When the lutetium iron oxide LuFeO3 (space group #185) (-1.6% uniaxial strain along [0001]) is calculated with PBE, the largest local spin magnetic moment μ_spin is 3.453 μB, the energy relative to the unstrained structure is 1.398 meV/atom and the longitudinal stress in uniaxial tension (+) or compression (−) is -2.632 GPa. Measurements on unstrained LuFeO3 (P63cm) find an ordered moment of 2.84 μB (for Fe, 6 K, neutron diffraction).